Calculated properties

Experimentally, NbSiAs (P4/nmm) has a superconducting temperature of 8.2 K. With r2SCAN meta-GGA, we obtain for NbSiAs (space group P4/nmm, no. 129) an electron-phonon interaction constant λel-ph of 0.16, a Σλ_ν/λ for the three lowest phonon branches (ν = 1–3) of 26 %, a superconducting critical temperature Tc of 0.00 K, a Tc^aniso of 0.00 K, a phonon-enhanced Sommerfeld coefficient of 1.2 mJ/(K² mol of formula units) and a sum of the spin-up and spin-down DOS at the Fermi energy of 0.15 per eV per atom.